DFT results

| formula | symmetry | system | experiment | theory | remark | mean atomic volume [Å3/atom] |
|---|---|---|---|---|---|---|
| Co1 Fe1 Ni6 | P4/mmm | - | - | PBEsol | - | 10.5 |
| Pb1 Pt5 Sb1 | P4/mmm | - | - | PBE | - | 18.9 |
| Hf2 Ni1 | Fm-3m | - | Hf2 Ni1 (I4/mcm): volume = 17.95 Å³/atom (diffraction) | MACE-MPA-0 (machine-learned potential) | - | 19.9 |
| Ti3V2Si3 | P63/mcm | - | - | r²SCAN | - | 14.3 |
| Ba4PbO5 | I4/mmm | - | - | PBEsol | - | 20.3 |
| rhombohedral GeSe | R3m | - | GeSe (Pnma): volume = 22.57 Å³/atom (diffraction) | PET-OMat-S (machine-learned potential) | - | 23.9 |
| Br1 Cl1 Co1 H4 O2 | Cm | ferromagnetic (110) planes stacked antiferromagnetically | - | PBE | - | 14.1 |
| YScInN3 | C2/m | at 16 GPa | - | PBEsol | - | 11.8 |
| cadmium fluoride | P6222 | - | CdF2 (Fm-3m): volume = 13.03 Å³/atom (diffraction) | r²SCAN | - | 32.2 |
| rutile vanadium dioxide | - | - | volume = 9.77 Å³/atom (diffraction) | SevenNet-0 (machine-learned potential) | doubtful: it relaxed to a cell whose proportions differ from the given one's by over 8% | 10.3 |
| Pb2ZrSnO6 | I4/m | - | - | r²SCAN | - | 13.8 |
| S1 Se1 Sn2 | Pmm2 | - | - | PET-OMAD-S (machine-learned potential) | - | 25.2 |
| Cd3PSb | P3m1 | at 2 GPa | - | revPBE+D3(BJ) | - | 22.6 |
| Br1 Cd1 Cs1 I2 | Fmmm | - | - | LDA | - | 35.8 |
| InBi | Fm-3m | - | InBi (P4/nmm): volume = 29.88 Å³/atom (diffraction) | PBE+D3 | - | 30.9 |
| tantalum carbide | P3m1 | - | TaC (Fm-3m): volume = 11.04 Å³/atom (diffraction) | PET-MAD-S 1.6 (machine-learned potential) | - | 14.0 |